At the HSE06+D3(BJ) level, tetragonal GeP shows a density of states within about 0.2 eV of the Fermi level of 0.179 states/eV per atom and a mean Fermi velocity of 16.96 10⁵ m/s.
At the HSE level, Sc2ZnGeO6 in R-3 shows a density of 4.976 g/cm³, a mean distance to the nearest neighbour of 1.948 Å, a lattice constant a of 5.282 Å, a lattice constant c of 13.42 Å and a mean distance from the Sc site to its 3 nearest neighbours of 2.037 Å.
At the r²SCAN level, CaZnGa2Al in I-4m2 ((001) biaxial strain, ε_∥ = +3%, ε_⊥ = 0) (remark: without LO-TO splitting) shows a highest zone-center phonon of 263 cm-1.
According to GGA-PBEsol, CaMgPO4F in C2/c ([100]–[010] shear strain: +2.25%) has a static dielectric constant of 11.4.
At the GGA-PBEsol level, KLiZnO2 in P3m1 shows a hole mass (harmonic mean over directions) of 1.153 m_e, a shear modulus (Hill average) of 44.51 GPa, a Young's modulus (Hill average) of 111.7 GPa, an elastic constant C11 of 135.0 GPa and an elastic constant C12 of 49.28 GPa.
At the r²SCAN level, Co4CuAgAl2 in Cmmm shows a magnetic moment of 0.77 μB/atom.
According to rSCAN, Sc2Si3 in Fdd2 has a density of states within about 0.2 eV of the Fermi level of 0.355 states/eV per atom.
According to HSE, MgTaRh2 in P4/mmm (remark: doubtful: it relaxed to a cell whose proportions differ from the given one's by over 8%) has a computed band gap of 0.00 eV.
According to BEEF-vdW, TiRh3 in Pm-3m (uniaxial [111] strain of -3%) has a volume of 14.2 Å³/atom. As measured, unstrained TiRh3 (Pm-3m) has a volume of 13.96 Å³/atom (diffraction).
According to GGA-PBEsol, Mg4Al in Immm has an elastic Debye temperature of 425.9 K.
At the r²SCAN level, AuCu2Sn in P3m1 shows a resistivity times mean free path, ρλ (along c) of 8.749 10⁻¹⁶ Ω m².
According to MS1, MgGa2Te3Se in P1 has a volume of 31.2 Å³/atom.